DFT results

Al5Se8, (001) film, about 10 Å thick by HSE06 hybrid DFT → theoretical Eg 0.00 eV
HfN [No. 194], (10-10) facet, 10.8 Å film by HISS → theoretical Eg 0.00 eV [lab value: bulk HfN (Fm-3m): band gap 0 eV (a metal, no gap)]
PuOsB4 [Cmmm], (010) surface, 9.4 Å film by optPBE-vdW (remark: not the ground state) → theoretical Eg 0.00 eV
TiRhAs, (110) film, about 8 Å thick (on the ordered crystal's own axes), with Sb for the outermost As by HSE03 → theoretical Eg 0.26 eV
Ba2PbPdO4 [No. 139] by HSE06 hybrid DFT → theoretical Eg 0.00 eV
MoWOsTe4 [No. 2] by DFT (PBEsol) → theoretical Eg 0.19 eV
Nb5Ge [No. 65] by HSE06 hybrid DFT → theoretical Eg 0.00 eV
ordered In0.4Al0.6Sb [No. 119], (100) facet, 6.7 Å film by HISS → theoretical Eg 0.66 eV